Compound	Symmetry	Case	Functional	Result	observed
Rh4CuAl5	P4/mmm, no. 123	(110) face, t_film = 8.4 Å	DFT (r2SCAN)	mean nearest-neighbor separation 2.521 Å; slab thickness between the outermost nuclei 6.421 Å; shortest interatomic contact 2.456 Å	-
Ba5Nb4O15	P-3m1	-	PBEsol0	theoretical largest spacing between adjacent energy levels near the Fermi level 4.844 eV; theoretical E_gap (HOMO-LUMO) 4.844 eV	band gap = 3.59 eV (powder, UV-vis diffuse reflectance)